PBEsol run on Sn₃Se₄ (C2/m, no. 12), at 4.5 GPa finished: a = 15.21 angstrom, unit-cell edge length b = 3.848 angstrom, length of lattice vector c = 6.653 angstrom, density = 6.380 g/cc, ⟨dNN⟩ = 2.759 angstrom, mean radius of the first coordination shell around the selenium site = 2.816 angstrom
PET-OMAD-S (machine-learned potential) run on Ag₇Mg (Fmmm, no. 69) finished: average volume per atom = 16.8 Å3/atom
HSE06 run on SrSnO₃ (strontium tin oxide) (P6₃mc, no. 186), at 15 GPa finished: average volume per atom = 13.3 Å3/atom; vs experiment: SrSnO3 (Pnma) at ambient pressure: volume = 13.13 Å³/atom (diffraction)
r2SCAN run on LaRu₄Sb₁₂ (Im3̄, no. 204), -0.75% axial strain in the [001] direction finished: average volume per atom = 23.8 Å3/atom
r2SCAN run on WPt₆Sn (P4/mmm, no. 123) finished: density = 19.26 g/cc, ⟨dNN⟩ = 2.761 angstrom, a = 3.961 angstrom, length of lattice vector c = 8.091 angstrom, mean distance d_avg of the 12 nearest atoms from the W site = 2.765 angstrom
PBEsol run on Y2WMoSi2C (Cm), +2% uniaxial strain along [001], other dimensions held finished: density of electronic states g(E) within roughly 0.2 eV on either side of the Fermi level = 0.270 states/eV per atom, strain-induced change in total energy = 4.720 meV atom⁻¹, uniaxial stress σ (positive in tension) = 4.377 GPa
MACE-MPA-0 (machine-learned potential) run on BeCdSnO₄ (P4̄2c, no. 112) finished: vt (polycrystal) = 2.288 km/s, θD from elastic constants = 317.9 K
LDA run on AgBi (Cmcm, no. 63) finished: density of electronic states g(E) within roughly 0.2 eV on either side of the Fermi level = 0.416 states/eV per atom, average vF = 9.957 10⁵ m/s
HSE06 run on Mn₂CoN (P6̄m2, no. 187), same cell size and shape as Mn₂IrN finished: largest on-site spin moment = 3.351 μ_B
LC-ωPBE run on Cu₂GaAlS₄ (I4̄, no. 82) finished: calculated smallest direct gap = 7.603 eV
r2SCAN run on MnWP₂ (P6₃/mmc, no. 194) (remark: doubtful) finished: spin polarisation in the vicinity of the Fermi level = -34.91 %, Hill shear modulus = 119.2 GPa, aggregate Young's modulus Y (VRH) = 285.1 GPa, stiffness matrix element C11 = 264.6 GPa, stiffness matrix element C12 = 61.67 GPa, stiffness matrix element C13 = 118.2 GPa
SOGGA run on LiSnCl₃ (lithium trichlorostannate) (Pm, no. 6) (remark: without LO-TO splitting) finished: ω_max(Γ) = 358 cm^-1
rVV10 run on Sb4TeSe3Cl4 (P3m1) finished: Hill shear modulus = 13.80 GPa, aggregate Young's modulus Y (VRH) = 35.39 GPa, stiffness matrix element C11 = 59.19 GPa, stiffness matrix element C12 = 18.37 GPa, stiffness matrix element C13 = 17.42 GPa
r2SCAN+rVV10 run on NaAc2FeSe6 (Fm-3m) finished: formation energy = -1.23 eV/atom
MS0 run on Ag6AsPS8 (Pm) (remark: doubtful: it includes the strain energy of another functional's geometry) finished: formation energy = -0.13 eV/atom
mBJ run on H₄MnO₂Cl₂ (C2/m, no. 12), -3% axial strain in the [001] direction (remark: not the ground state; doubtful) finished: directional harmonic mean hole mass ⟨1/mh*⟩⁻¹ = 2.586 m₀
PBEsol+SOC run on NbVO₄ (Pmc2₁, no. 26) finished: net magnetization = 0.33 μB per atom
PBEsol run on LaNi2Ge (Cmcm) finished: average volume per atom = 17.4 Å3/atom
PBEsol run on Cd₄PbTe₅ (R3̄m, no. 166), at 3 GPa (remark: doubtful) finished: density of electronic states g(E) within roughly 0.2 eV on either side of the Fermi level = 0.286 states/eV per atom
r2SCAN+rVV10 run on WInOCl₄ (C2/m, no. 12) finished: formation energy = -1.32 eV/atom
PBEsol run on LuBiO₄ (P2₁/c, no. 14) finished: wavenumber of the lowest-lying optical phonon at the Brillouin zone centre (negative if imaginary) = 53.48 cm^-1
M06-SX run on CsKNa₂Hg₄P₄ (I4mm, no. 107) finished: calculated bandgap energy = 0.39 eV
PBEsol run on RhCo₂Ni₈ (C2/m, no. 12), -2.4% (010) biaxial strain, out-of-plane dimension fixed finished: net magnetization = 0.82 μB per atom
PBEsol run on SnInBiTe₄, ultrathin sheet, uniaxial strain εxx = +2%, x ∥ shortest lattice vector (remark: doubtful) finished: ionization potential = 5.08 eV
AM05 run on MoN (molybdenum mononitride) (Pnma, no. 62), -2.4% axial strain in the [001] direction finished: density of electronic states g(E) within roughly 0.2 eV on either side of the Fermi level = 0.402 states/eV per atom
MACE-MPA-0 (machine-learned potential) run on RhAgCuAl₅ (P3m1, no. 156) finished: stiffness matrix element C11 = 160.2 GPa, stiffness matrix element C12 = 94.70 GPa, stiffness matrix element C13 = 53.42 GPa, stiffness matrix element C33 = 181.2 GPa, stiffness matrix element C44 = 19.52 GPa
SCAN run on HfPtO₄ (I4₁md, no. 109) (remark: doubtful: it includes the strain energy of another functional's geometry) finished: formation energy = -2.27 eV/atom
PET-OMat-S (machine-learned potential) run on La2Zn17 (R-3m) finished: formation energy = -0.27 eV/atom; vs experiment: formation enthalpy = -0.2581 eV/atom (powder, 298 K, solution calorimetry in liquid tin)
LDA run on C₆H₁₄N₄O₆ (P2₁/c, no. 14), (100)-plane biaxial strain: +4.5% finished: calculated bandgap energy = 2.92 eV
rev-vdW-DF2 run on SbSe₂ (C2/m, no. 12), initial structure: C2/m finished: formation energy = -0.22 eV/atom
AM05 run on YRh₂GaGe (P4/nmm, no. 129) finished: density of electronic states g(E) within roughly 0.2 eV on either side of the Fermi level = 0.609 states/eV per atom
r2SCAN run on ScNb₃Co₈ (R3m, no. 160), same cell size and shape as ScZr₃Co₈ finished: ⟨dNN⟩ = 2.537 angstrom, mean distance d_avg of the 16 nearest atoms from the Nb site = 2.858 angstrom